According to Boltzmann equation in PET-MAD, on a structure that the potential relaxed and DFT didn't, BaSi2 (#57) (temperature: 300) has an average lattice thermal conductivity at 300 K from the Boltzmann transport equation with a machine-learned potential of 1.07 W/(m·K), a MLIP-BTE lattice thermal conductivity κL in the best-conducting direction at 300 K of 1.31 W/(m·K), a lattice thermal conductivity along the least conductive direction at 300 K (BTE, machine-learned potential) of 0.82 W/(m·K), a ratio of maximum to minimum directional lattice thermal conductivity at 300 K from the Boltzmann transport equation with a machine learning interatomic potential of 1.59, a directionally averaged lattice thermal conductivity κL of the isotopically pure crystal at 300 K from the phonon BTE with an ML potential of 1.07 W/(m·K) and a phonon ⟨Γ/ω⟩ at 300 K (MLIP, BTE) of 3.97 %. Experiment gives BaSi2 (Pnma) a thermal conductivity of 1.6 W/(m K) (polycrystal, 295 K).